Calculated properties

| crystal | symmetry | case | theory | remark | theoretical smallest direct gap [eV] | experiment |
|---|---|---|---|---|---|---|
| BST50 | #107 | - | r2SCANh | - | 3.077 | BaSrTi2O6 (alloy, Pm-3m): smallest direct gap 3.96 eV (film, optical transmittance) |
| Ta2O5 | Cmmm | at 2.5 GPa | PBEsol | - | 2.736 | Ta2O5 (Amm2) at ambient pressure: band gap 4.0 eV (powder, diffuse reflectance) |
| Mo2Si6W | #21 | uniaxially strained by -2% along [100] | HSE06 | doubtful: the step to a band edge, which was taken from another method's bands, may not hold here | 1.165 | - |
| orthorhombic tridymite (silica) | #20 | uniaxially strained by +0.75% along [100] | PBEsol | - | 5.587 | unstrained SiO2 (P42/mnm): optical gap 8.75 eV (single crystal, 290 K, optical absorption threshold) |
| PbS3Si | #161 | uniaxially strained by -2% along [0001] | GW (G₀W₀@PBEsol) | - | 2.270 | - |
| Al2CeO6Pb | #155 | -2.4% equibiaxial strain in (0001) | HSE06 | - | 1.215 | - |
| Ba2OS | #166 | +1% equibiaxial strain in (0001) | PBEsol | - | 2.029 | - |
| Al2GaN4Y | #12 | - | HSE06@PBE | - | 3.189 | - |